Simulation summary

- Ga6SbBr6Cl5 (No. 5): rev-vdW-DF2 formation energy -0.8 eV atom⁻¹
- NbZnAlGe (No. 119): GGA-PBEsol formation energy -0.3 eV atom⁻¹
- Ni2PtCu2Al5 (No. 156): r²SCAN formation energy -0.5 eV atom⁻¹
- Cu3HfTa3O11 (No. 176): r²SCAN+U formation energy -2.6 eV atom⁻¹
- LiInO2 (No. 141): r²SCAN+rVV10 formation energy -2.0 eV atom⁻¹
- HfTiO4 (No. 146): r²SCAN formation energy -3.4 eV atom⁻¹; vs observed: HfTiO4 (orthorhombic alpha-PbO2 type, disordered, Pbcn): formation enthalpy = -2034 kJ/mol (powder, 298 K, oxide-melt solution calorimetry with tabulated oxide enthalpies)
- PbZr31O64 (No. 111): r²SCAN formation energy -3.6 eV atom⁻¹
- La3Cu4Sn4 (No. 71): r²SCAN formation energy -0.6 eV atom⁻¹
- δ′-NbN (P63/mmc): r²SCAN formation energy -1.1 eV atom⁻¹; vs observed: NbN (hexagonal): formation enthalpy = -55.9 kcal/mol, or -1.21 eV/atom (298 K)
- TiTaAl6 (No. 123): r²SCAN formation energy -0.4 eV atom⁻¹
- Ti17S20 (No. 160): r²SCAN formation energy -1.6 eV atom⁻¹
- Lu2SiO4(O2) (C2/c): r²SCAN formation energy -3.1 eV atom⁻¹
- RuSbS (P21/c): r²SCAN formation energy -0.5 eV atom⁻¹
- ScRu2Sb (No. 225): r²SCAN+rVV10 formation energy -0.7 eV atom⁻¹
- Mg3ZrSn4I18 (No. 143): HSE formation energy -0.9 eV atom⁻¹
- Ni6Cu3Ga2Si (No. 164): r²SCAN formation energy -0.3 eV atom⁻¹
- Cu3Cd2Zn2Al3Te8Se2 (No. 5): r²SCAN formation energy -0.5 eV atom⁻¹
- Zn2Fe7O12 (No. 141): r²SCAN+U formation energy -1.7 eV atom⁻¹
- Li13MgScZr6N14 (No. 143): r²SCAN formation energy -1.3 eV atom⁻¹
- Ti3C2O (No. 194): r²SCAN formation energy -1.6 eV atom⁻¹
- Ba16CuAl6TaSb8S40 (No. 8): HSEsol formation energy -1.5 eV atom⁻¹
- KBa3BiZn2Ge3O14 (No. 4): r²SCAN formation energy -2.1 eV atom⁻¹
- Ag7Hg4AlSn3TcTe8Se8 (No. 1): r²SCAN+rVV10 formation energy -0.2 eV atom⁻¹
- NaF (Pm-3m): r²SCAN+rVV10 formation energy -2.8 eV atom⁻¹; vs observed: NaF (Fm-3m): formation enthalpy = -571 kJ/mol (298 K)
- scheelite-type LaAsO4: HSE formation energy -2.5 eV atom⁻¹; vs observed: LaAsO4 (P21/c): formation enthalpy = -1556.9 kJ/mol (298 K)
- CsBa3Sc12Ge4N9 (No. 129): r²SCAN formation energy -1.5 eV atom⁻¹
- PbSn3(PO4)4 (P21): GGA-PBEsol formation energy -2.0 eV atom⁻¹
- Ni3V2O8 (No. 212): r²SCAN+U formation energy -1.9 eV atom⁻¹
- ThTaN3 (R-3c): r²SCAN formation energy -1.7 eV atom⁻¹
- Tb2Hf2O7 (No. 40): HSE formation energy -3.7 eV atom⁻¹
- CaTh(PO4)2 (No. 62): r²SCAN formation energy -3.2 eV atom⁻¹
- Al2SbAs (No. 115): r²SCAN+rVV10 formation energy -0.4 eV atom⁻¹